FeB-type TiSi [Pnma]; DFT (PBE); length of lattice vector a: 6.534 Å; lattice parameter b: 3.649 Å; length of lattice vector c: 5.007 Å [expt.: a = 6.55, b = 3.64, c = 4.99 Å (published cell of synthetic TiSi, on the paper's own axes)]
TaWSe4 [P-6m2]; rev-vdW-DF2; length of lattice vector a: 3.375 Å; length of lattice vector c: 13.00 Å
W7Mo [P-4m2]; DFT (r2SCAN); length of lattice vector a: 5.063 Å; length of lattice vector c: 5.044 Å
Na6HgSb [P-6m2], Sn substituting for Sb, 1 in 6; DFT (PBEsol); length of lattice vector a: 6.852 Å; length of lattice vector c: 5.466 Å; avg. dopant–NN distance (12 neighbors): 3.370 Å; change in cell volume per atom: 0.112 %
Pd5AuAl9 [P31m], mid pair; DFT (r2SCAN); length of lattice vector a: 7.331 Å; length of lattice vector c: 10.38 Å; d_min(Au–Au): 4.233 Å
IrCo3Si4 [R3], Ni substituting for Ir, 1 in 4; DFT (r2SCAN); length of lattice vector a: 6.308 Å; length of lattice vector c: 7.759 Å; avg. dopant–NN distance (13 neighbors): 2.534 Å; change in cell volume per atom: -1.419 %
Ga2AsSb [Pmm2]; DFT (r2SCAN); length of lattice vector a: 4.179 Å; lattice parameter b: 4.180 Å; length of lattice vector c: 17.66 Å
Si [R-3m], Sb substituting for Si, under -2.4% of biaxial strain in the (111) plane, 1 in 32; DFT (PBEsol); length of lattice vector a: 3.751 Å; length of lattice vector c: 9.633 Å; avg. dopant–NN distance (4 neighbors): 2.544 Å; change in cell volume per atom: 1.131 %
PbSn2C3 [P3m1]; DFT (PBEsol); length of lattice vector a: 3.606 Å; length of lattice vector c: 8.839 Å
Ti9WGe6 [Amm2], Si_Ge defect (site 2 of 4), 1 out of 12; DFT (PBE); length of lattice vector a: 5.177 Å; lattice parameter b: 12.91 Å; length of lattice vector c: 7.658 Å; avg. dopant–NN distance (11 neighbors): 2.719 Å; change in cell volume per atom: -0.369 %
Zn2SeTe [R3m]; DFT (r2SCAN); length of lattice vector a: 4.170 Å; length of lattice vector c: 20.41 Å
Al5P2As3 [I-4m2]; DFT (r2SCAN); length of lattice vector a: 3.956 Å; length of lattice vector c: 27.95 Å; D_calc: 3.200 g/cm^3; mean distance to the closest neighbouring atom: 2.417 Å; min. internuclear distance: 2.388 Å
GaBP2 [P3m1]; DFT (PBEsol); length of lattice vector a: 3.488 Å; length of lattice vector c: 5.907 Å
hafnium germanate [Cmmm]; DFT (PBEsol); length of lattice vector a: 6.535 Å; lattice parameter b: 6.652 Å; length of lattice vector c: 3.050 Å; D_calc: 7.894 g/cm^3; mean distance to the closest neighbouring atom: 1.942 Å; min. internuclear distance: 1.897 Å
demicheleite-(Cl) (bismuth sulfide chloride); r²SCAN+D3(BJ); length of lattice vector a: 7.808 Å; lattice parameter b: 3.988 Å; length of lattice vector c: 9.923 Å [expt.: a = 7.7, b = 4, c = 9.87 Å (diffraction, on the paper's own axes)]
GaSb, (110) film, about 9 Å thick; DFT-LDA; length of lattice vector a: 4.276 Å; lattice parameter b: 6.048 Å; mean distance to the closest neighbouring atom: 2.613 Å; out-of-plane distance between the outermost atoms: 7.024 Å
MoGaAs [Fmm2], biaxially strained by +0.8% in the (110) plane; DFT (PBEsol); length of lattice vector a: 4.627 Å; lattice parameter b: 4.675 Å; length of lattice vector c: 8.398 Å
γ-molybdenum monocarbide; DFT (PBEsol); length of lattice vector a: 2.892 Å; length of lattice vector c: 2.807 Å [expt.: a = 2.898, c = 2.809 Å (γ, x-ray diffraction)]
MgCu5S6 [Cm], Al_Cu defect (site 1 of 5), 20% Al substitution; DFT (PBE); length of lattice vector a: 14.12 Å; lattice parameter b: 3.746 Å; length of lattice vector c: 9.002 Å; avg. dopant–NN distance (4 neighbors): 2.301 Å; change in cell volume per atom: 2.558 %
sinoite (disilicon dinitride oxide), B_Si defect, 1 out of 12; DFT (r2SCAN); length of lattice vector a: 8.818 Å; lattice parameter b: 5.445 Å; length of lattice vector c: 4.825 Å; avg. dopant–NN distance (4 neighbors): 1.557 Å; change in cell volume per atom: -2.449 %
Sn3GeO8 [C2/m]; DFT (PBEsol); length of lattice vector a: 9.311 Å; lattice parameter b: 6.269 Å; length of lattice vector c: 4.708 Å
Mo3InSe3 [P63/m]; DFT-LDA; length of lattice vector a: 8.629 Å; length of lattice vector c: 4.455 Å; D_calc: 7.395 g/cm^3; mean distance to the closest neighbouring atom: 2.672 Å; min. internuclear distance: 2.574 Å [expt.: a = 8.88, c = 4.49 Å]
orthorhombic lanthanum dititanate [Cmc2_1], Nb_Ti defect (site 2 of 2), 1 out of 8; DFT (r2SCAN); length of lattice vector a: 3.943 Å; lattice parameter b: 25.71 Å; length of lattice vector c: 5.554 Å; avg. dopant–NN distance (5 neighbors): 1.974 Å; change in cell volume per atom: 0.845 %
ZIS [I4_1/amd], Li_Zn defect, 1 out of 4; DFT (PBEsol); length of lattice vector a: 7.469 Å; length of lattice vector c: 10.67 Å; avg. dopant–NN distance (4 neighbors): 2.415 Å; change in cell volume per atom: 0.432 %